Simulation summary

Formula  Space group  System  Method  Remark  Result  experimental value
Al4TeSeS2  -  sheet  HSE06@PBE  -  computed energy band gap 2.12 eV  -
tetragonal ScAu2  I4/mmm  Ti_Sc center, 1 in 9  PET-OMAD-S (machine-learned potential)  -  ΔE_sub 1.08 eV  -
rhombohedral BiSb (bismuth antimonide)  R3m  (11-20) surface, 11.1 Å film  LAK  doubtful: it includes the strain energy of another functional's geometry  surface energy per unit area 0.29 J/m^2  -
ZnGeHfSnO6  R3  -  r2SCAN  doubtful: it includes the strain energy of another functional's geometry  enthalpy of mixing ΔH_mix from the R3 end members ZnGeSn2O6 and ZnGeHf2O6 3.244 meV/atom  -
In3Ga3Se2Te4  Cm  Sb substituting for Te (site 2 of 4), 1 in 12  PBE+D3(BJ)  -  ΔE_sub 1.23 eV  -
monoclinic Co2GeSi  P2_1  (001) surface, 13.5 Å film  r2SCAN  doubtful: it includes the strain energy of another functional's geometry  surface energy per unit area 2.01 J/m^2  -
hexagonal SnGe  P6_3mc  (11-20) surface, 8.6 Å film, hydrogen-capped  PBEsol  -  surface energy referenced to the bulk and molecular H2 0.412 J/m^2  -
rhombohedral Zr2PtNiSn2  R3m  V_Sn[0] center (10-fold site), 24-atom cell, from the pure elements  PET-OMat-S (machine-learned potential)  -  E_form 4.21 eV  -
tetragonal HfSnSiGeO8  I-4m2  V_O[0] center (2-fold site), 24-atom cell  HSE06@PBE  -  computed largest Eg near the Fermi energy 2.004 eV; computed energy separation between the highest filled and lowest empty states 1.534 eV  -
rhombohedral TiHfCN  R3m  Zr_Hf center, 1 in 7  PBE  -  ΔE_sub 0.09 eV  -
rhombohedral Mg8As4Br3Cl  R-3m  -  PBE+D3  doubtful: the cell and its end members may not have kept one structure  enthalpy of mixing ΔH_mix from the R-3m end members Mg2AsBr and Mg2AsCl 2.414 meV/atom  -
Ga5As4Sb  Cm  neutral As-on-Ga antisite (site 5 of 5), 30-atom cell, from the pure elements  PET-OMat-S+D3(BJ) (machine-learned potential)  -  E_form 1.80 eV  -
stishovite (SiO2)  P42/mnm  (110) surface, 9.0 Å film  PET-MAD-S 1.6 (machine-learned potential)  -  surface energy per unit area 1.48 J/m^2  SiO2 (phase not stated): mean surface energy 0.287 J/m² (surface free energy in vacuo)
tetragonal Th3Ge2  P4/mbm  -  r2SCAN  -  average volume per atom 26.6 Å^3/atom  volume 26.51 Å³/atom (diffraction)
C14 TaCo2  P6_3/mmc  -  PBE  -  density of states within about 0.4 eV of the Fermi energy 1.421 states/eV per atom; spin polarisation of the electronic states near the Fermi level -9.50 %; maximum local spin moment 0.726 Bohr magnetons  -
aluminum trichloride  -  neutral Al antisite on the Cl site in a sheet, 32-atom cell  LDA  doubtful  valence band maximum below the vacuum level 5.28 eV  -
In2AlSbAs2  P3m1  (11-20) surface, 8.7 Å film  HSE06  -  computed energy band gap 1.59 eV  -
trigonal W2Mo2S3Se5  P3m1  V_Se[0] center (site 1 of 5), 36-atom cell, from the pure elements  LDA  doubtful: it includes the strain energy of another functional's geometry  E_form 3.32 eV  -
CaZn2Sb2  P-3m1  Bi substituting for Ca, 1 in 6  PBE  -  a-axis length 4.508 angstrom; length of lattice vector c 7.494 angstrom; average of the 6 shortest interatomic distances from the doping site 3.213 angstrom; change in cell volume per atom 0.785 %  -
tetragonal HfZrN2  P4/mmm  (110) surface, 4.5 Å film  PBE  -  density of states within about 0.2 eV of the Fermi energy 0.497 states/eV per atom  -
rhombohedral RuCuAl4  R-3m  (11-20) surface, 8.1 Å film  LDA  -  density of states within about 0.2 eV of the Fermi energy 0.469 states/eV per atom  -
rhombohedral SiGe  R-3m  -  PBE  -  formation energy from the elements 0.02 eV/atom  -
Al4SiO8  C2/m  (001) surface, 14.8 Å film  MACE-MPA-0 (machine-learned potential)  -  surface energy per unit area 1.53 J/m^2  -
B2 muriate of potash  Pm-3m  (110) surface, 13.2 Å film  PBEsol  -  conduction band minimum below the vacuum level 1.18 eV  KCl (Fm-3m): electron affinity 0.4 eV
rhombohedral Li5NCl2  R-3m  Si_N center, 1 in 4  SCAN  doubtful: it includes the strain energy of another functional's geometry  ΔE_sub 3.91 eV  -
rhombohedral AlSb (aluminium antimonide)  R-3m  sheet, 2 layers  r²SCAN+D4  -  cleaving energy 0.41 J/m^2  -
half-Heusler LuNiSb  F-43m  -  MACE-MPA-0 (machine-learned potential)  -  average volume per atom 20.4 Å^3/atom  volume 20.04 Å³/atom (diffraction)
AlIn3Sb3As  R3m  -  MACE-MPA-0 (machine-learned potential)  -  modulus of rigidity (Hill average) 19.13 GPa; Young's modulus (Voigt–Reuss–Hill average) 50.36 GPa; Γ-point frequency of the computational cell's topmost phonon branch 298.5 cm^-1; enthalpy of mixing ΔH_mix from the P-43m end members In4Sb3As and Al4Sb3As 1.565 meV/atom; ν (Hill average) 0.316; calculated Vickers hardness (empirical relation) 2.889 GPa  -
GaSbP2  Ima2  -  PET-OMat-S (machine-learned potential)  -  average volume per atom 23.0 Å^3/atom  -
delta-titanium(III) nitride  -  (110) surface, 17.8 Å film  PBE  -  density of states within about 0.2 eV of the Fermi energy 0.427 states/eV per atom  -
rhombohedral Al2PAs  R3m  (11-20) surface, 5.9 Å film  HSE06@PBE  -  computed smallest direct gap 0.965 eV  -
rutile-type tungsten(IV) oxide  -  -  PBE  -  average volume per atom 11.3 Å^3/atom  WO2 (P21/c): volume 11.09 Å³/atom (diffraction)